{"compound": "Cs4F8KO4VW", "space_group": "Pmm2, no. 25", "method": "DFT (r2SCAN)", "magnetization M [Bohr magnetons per atom]": 0.00}
{"compound": "Ti2GaO", "space_group": "P63/mmc", "method": "DFT (r2SCAN)", "calculated density [g/cm3]": 5.92, "energy relative to the most stable decomposition products [meV/atom]": 106, "cohesive energy (E_coh) [eV/atom]": 5.35, "density of states at the Fermi level [per eV per atom]": 0.61}
{"compound": "LiNb3O8", "space_group": "P-421m, no. 113", "method": "hybrid DFT (HSE06)", "calculated electronic band gap [eV]": 3.59, "measured": "LiNb3O8 (P21/c): band gap = 3.71 eV (powder, diffuse reflectance)"}
{"compound": "Al11O18Rb3", "space_group": "Cm, no. 8", "method": "r2SCAN+rVV10", "formation enthalpy [eV/atom]": -3.12}
{"compound": "BiKMg", "space_group": "Pnma, no. 62", "system": "(0 1 3) surface", "method": "DFT (r2SCAN)", "specific surface energy [J/m^2]": 0.38}
{"compound": "Au2Ca6Cs2Sb3Sn", "space_group": "P4mm, no. 99", "method": "r2SCAN+rVV10", "bulk modulus B [GPa]": 30}
{"compound": "Gd6O(CO3)6(OH)4", "space_group": "P3", "method": "DFT (r2SCAN)", "bulk modulus B [GPa]": 106}
{"compound": "BeCdS4Si", "space_group": "I-4, no. 82", "method": "r2SCAN+rVV10", "calculated density [g/cm3]": 3.30, "energy relative to the most stable decomposition products [meV/atom]": 26, "cohesive energy (E_coh) [eV/atom]": 4.08}
{"compound": "Ta5Ge6", "space_group": "P-1", "method": "a learned potential, on a structure that the potential relaxed and DFT didn't", "volume of the MLFF-optimized structure without DFT optimization [Å³ per atom]": 17.07, "energy of formation ΔEf from a machine-learned interatomic potential at the geometry optimized with that potential rather than DFT [eV/atom]": -0.145, "MLIP energy above competing phases (MLIP-relaxed structure, no DFT relaxation) [meV/atom]": 212}
{"compound": "Ag11As3GaGdSe16", "space_group": "Cm, no. 8", "system": "(0 2 1) surface", "method": "DFT (r2SCAN)", "specific surface energy [J/m^2]": 0.23}
{"compound": "Au2O3Si", "space_group": "P41, no. 76", "method": "hybrid DFT (HSE06)", "cell volume per atom [Å³ per atom]": 20.2}
{"compound": "HfN3Sc2", "space_group": "P-3m1, no. 164", "method": "r2SCAN, for its lowest face", "surface formation energy per unit area [J/m^2]": 1.52, "work function [eV]": 2.02}